First-principles data

According to r²SCAN+D3(BJ), a two-dimensional crystal of 1T-palladium diselenide [P-3m1] (2-layer slab) has an average DOS within approximately ±0.2 eV of the Fermi level of 0.410 states/eV per atom.
At the MACE-MPA-0 (machine-learned potential) level, In3SbS6 [P21/m] (remark: without LO-TO splitting) shows a maximum zone-center phonon frequency (no LO-TO splitting) of 331 cm⁻¹.
At the r²SCAN level, the (11-20) surface of BaAg2 [P6/mmm] (7.2 Å film) shows a work function of 2.93 eV.
At the optPBE-vdW level, tetragonal Cs2NiCl5 [I4mm] shows a mean atomic volume of 32.9 Å^3/atom.
According to PET-OMat-S (machine-learned potential), cubic CoPtZn2 [Fm-3m] has a ΔHf of -0.27 eV per atom.
According to PET-OMat-S (machine-learned potential), cubic TiRhCoZn [F-43m] has an isotropic shear modulus μ (Hill approximation) of 76.53 GPa, a Hill Young's modulus EH of 201.4 GPa, a single-crystal elastic constant C11 of 258.7 GPa, a single-crystal elastic constant C12 of 144.2 GPa, a single-crystal elastic constant C44 of 92.90 GPa and a Poisson's ratio from the Hill-averaged bulk and shear moduli of 0.316.
At the GGA-PBEsol level, tetragonal Sc2RuNi [P4/mmm] shows a compression modulus of 136 GPa.
At the r²SCAN level, rhombohedral Ag6Cu(11-20) [R-3] (thickness t = 11.2 Å) shows an average DOS within approximately ±0.2 eV of the Fermi level of 0.293 states/eV per atom.
At the SOGGA level, hexagonal CoAl6Ge2 [P-62m] (remark: doubtful: it includes the strain energy of another functional's geometry) shows a ΔHf of -0.19 eV per atom.
At the r²SCAN level, trigonal Mo7CrN8 [P3m1] shows an average DOS within approximately ±0.4 eV of the Fermi level of 0.389 states/eV per atom.
At the HSEsol level, a two-dimensional crystal of orthorhombic HgNO3I [Pnma] (1 layer thick) shows a calculated Eg of 4.03 eV.
At the r²SCAN level, hexagonal Ti4AlC2S(11-20) [P-6m2] (thickness t = 7.8 Å) shows a work function of 3.40 eV.
At the RPA@r²SCAN level, cubic K2LiRhH6 [Fm-3m] (remark: doubtful: it includes the strain energy of another functional's geometry) shows a ΔHf of -0.35 eV per atom.
At the HISS level, rhombohedral Na3LaCl6(11-20) [R-3] (thickness t = 3.5 Å) shows a calculated Eg of 6.27 eV.
At the r²SCAN level, a Si-for-B substitution (Si_B) (site 2 of 2) in rhombohedral Al5B2N7 [R3m] (25% Si-doped) shows a calculated largest spacing between adjacent energy levels near the Fermi level of 1.483 eV and a calculated gap between the highest occupied and lowest unoccupied levels of 0.000 eV.
At the r²SCAN level, a neutral Ba vacancy (site 1 of 3) in Ba3MgTaNbO9 [P3m1] (30-atom cell) shows a M_tot per cell of 2 μB and a highest spin magnetic moment among all atomic sites of 0.399 μB.
According to r²SCAN, tetragonal SrMn2C2(100) [I4/mmm] (thickness t = 3.5 Å) has a net magnetization of 0.55 μB per atom.
At the vdW-DF-cx level, Tl2MnBrCl5 [I4mm] (remark: doubtful: it includes the strain energy of another functional's geometry) shows an enthalpy of mixing ΔH_mix from the Fm-3m end members Tl2MnBr6 and Tl2MnCl6 of 2.258 meV atom⁻¹.
At the GGA-PBEsol level, tetragonal MgHf2In3(110) [P4/mmm] (thickness t = 8.8 Å) shows a work function of 3.97 eV.
According to r²SCAN-L, neutral interstitial O (O_i) in rhombohedral KCrS2 (potassium chromium disulfide) [R3m] (28-atom host supercell) has a M_tot per cell of 21 μB and a highest spin magnetic moment among all atomic sites of 2.972 μB.
According to HSE06, a Cu-for-Pt substitution (Cu_Pt) in tetragonal Ir3Pt [I4/mmm] (1 in every 8 substituted) has an average DOS within approximately ±0.4 eV of the Fermi level of 0.763 states/eV per atom.
According to r²SCAN, hexagonal ZrFeSb(11-20) [P6_3mc] (thickness t = 10.8 Å) has an average nearest-neighbor distance ⟨dNN⟩ of 2.657 angstrom, a distance between the top and bottom atomic planes of the slab of 9.129 angstrom and a shortest nearest-neighbor distance of 2.596 angstrom.
At the mTASK level, Ni2Mo3O8 [P63mc] shows a highest spin magnetic moment among all atomic sites of 1.759 μB. When Ni2Mo3O8 (P63mc) is measured, the ordered moment is 1.47 μB (hexagonal, polar honeycomb M2Mo3O8 type, single crystal, for Ni, 2 K, single-crystal neutron diffraction).
At the r²SCAN level, the neutral Ag vacancy (V_Ag) (next to 7 Ag and 5 Al) in orthorhombic Ag4Al3 [Immm] (Ag-rich limit, 35-atom supercell) shows a ΔEf of 0.71 eV.